DFT results

(110) TiWNi2 surface (space group P4/mmm), film thickness 5.6 Å by r2SCAN+rVV10 (remark: doubtful) -> work function 4.18 eV
(110) thortveitite-type Cd2V2O7 surface, film thickness 16.6 Å by r²SCAN -> ionization energy 7.48 eV
TiO2 (space group P6222) by GGA-PBE -> theoretical widest gap near the Fermi level 3.457 eV, theoretical gap between filled and empty levels 3.457 eV; vs experiment: TiO2 (phase not stated): band gap = 3.0 eV (298 K)
InAl2GaO6 (space group R3) by GGA-PBE (remark: doubtful) -> hole mass (harmonic mean over directions) 1.744 m_e
(010) CsRbSiBrI5 surface (space group Imm2), film thickness 4.0 Å by DFT-LDA -> theoretical smallest direct gap 0.881 eV
AlB3N4 (space group P-4m2), Hg substituting for B (site 2 of 2), 8.33% Hg by r²SCAN -> lattice constant a 2.746 Å, lattice constant c 7.979 Å, mean distance from the doped site to its 4 nearest neighbours 2.022 Å, change in volume per atom 8.652 %
Mg4ZrN4 (space group P-43m), Na-for-Mg substitution (site 2 of 2), site fraction 1/16 by GGA-PBE -> substitution energy 2.49 eV
InGa2As3 (space group Cm), +0.8% biaxial epitaxial strain on (10-10), i.e. {211} referred to the cubic parent cell by PBE+D3(BJ) (remark: doubtful: the k-points may have missed a band edge, or a crossing of bands) -> theoretical gap between filled and empty levels 0.020 eV
Be3ZnS2Se2 (space group R3m), (11-20) surface, 7.2 Å film by PBE+U (remark: doubtful: it includes the strain energy of another functional's geometry) -> surface energy 0.30 J/m2
ordered Li2MgSi0.5Sn0.5 (space group Cmm2), neutral Mg on the Li site (site 1 of 5), 32-atom supercell, elemental reference states by SevenNet-l3i5 (machine-learned potential) -> formation energy 0.76 eV
rhombohedral BaTiO3 by HSE -> theoretical widest gap near the Fermi level 3.742 eV, theoretical gap between filled and empty levels 3.742 eV; vs experiment: BaTiO3 (P4mm): band gap = 3.3 eV
Bi2SeTe2 (space group R3m) by rev-vdW-DF2 -> formation energy -0.27 eV/atom; vs experiment: Bi2SeTe2 (R-3m): formation enthalpy = -101.6 kJ/mol (powder, 298 K, EMF of concentration cells)
(010) ordered PdGe0.5Si0.5 surface (space group Pmc21), film thickness 18.8 Å by GGA-PBE -> density of states within about 0.2 eV of the Fermi level 0.399 states/eV per atom
PbSe, 2D slab by HSE06@PBE -> ionization energy 4.79 eV
RuMnO4 (space group Cmmm) by MACE-MPA-0 (machine-learned potential) (remark: without LO-TO splitting) -> highest zone-center phonon frequency 538 cm-1
(001) Pt3Pd2 surface (space group C2/m), film thickness 13.1 Å by GGA-PBEsol -> mean distance to the nearest neighbour 2.695 Å, distance between the film's outermost nuclei 11.99 Å, shortest distance between two atoms 2.651 Å